Compound, Symmetry, System, Functional, Volume [Å³ per atom], measured
6H-GeC, P63mc, started as P63mc (form 2), GFN1-xTB (tight binding), 12.4, -
HfTiGe2, "R-3m, no. 166", -, PET-OMAD-S (machine-learned potential), 18.0, -
Ge5Si3, "R3m, no. 160", +1.5% uniaxial strain along [0001], SevenNet-0 (machine-learned potential), 22.3, -
rutile-type calcium dichloride, -, -, r²SCAN, 28.5, CaCl2 (Pnnm): volume = 28.09 Å³/atom (diffraction)
Fe2Co4InAl, "R-3m, no. 166", -, GGA-PBE, 12.5, -
MgZnO2, Amm2, -, rigid-ion Morse (force field), 9.3, -
Co2NiSi6, "I4/mmm, no. 139", +2% uniaxial strain along [100], GGA-PBE, 13.0, -
CoCu2Ni, "Cmmm, no. 65", -, PET-OMat-S (machine-learned potential), 11.3, -
WN, P63mc, -, SCAN, 11.6, WN (P-6m2): volume = 10.23 Å³/atom (diffraction)
GaInAl2N4, "P2/m, no. 10", -, GGA-PBEsol, 9.7, -
InNO3, "R3m, no. 160", -, GGA-PBE, 17.9, -
TaWAl10, "P312, no. 149", -2.4% uniaxial strain along [11-20], EAM (force field), 16.8, -
Tb2Co2In, P4/mbm, -, GGA-PBE, 20.1, -
In3GaAl2N6, "Cm, no. 8", -1% biaxial strain in the (100) plane, MACE-MPA-0 (machine-learned potential), 13.2, -
wurtzite boron monoarsenide, -, -, r²SCAN, 13.7, BAs (F-43m): volume = 13.63 Å³/atom (diffraction)
HfZrSe4, "P-4m2, no. 115", -, PET-MAD-S 1.6 (machine-learned potential), 24.2, -
GeSnO4, "Cmmm, no. 65", -, r²SCAN, 10.7, -
KNa2AuO2, "I4mm, no. 107", -, MACE-MPA-0 (machine-learned potential), 18.8, KNa2AuO2 (Pnnm): volume = 18.71 Å³/atom (diffraction)
L10 CoPt, "P4/mmm, no. 123", -, vdW-DF, 14.2, volume = 13.34 Å³/atom (diffraction)
InGaAsSb, R3m, -, LDA, 27.7, -
bismuth selenide iodide, "Pnma, no. 62", +0.8% uniaxial strain along [010], PBE+D3(BJ), 32.0, "unstrained BiSeI (Pnma): volume = 32.34 Å³/atom (293 K, diffraction)"
In2AlAs2Sb, "P3m1, no. 156", -0.8% biaxial strain in the (0001) plane, r²SCAN, 28.3, -
SnGeO2, "P4/nmm, no. 129", -, vdW-DF-C09, 15.8, -
yttrium orthotantalate, "P-4m2, no. 115", -, PET-OMAD-S (machine-learned potential), 11.2, YTaO4 (P2/c): volume = 12.22 Å³/atom (diffraction)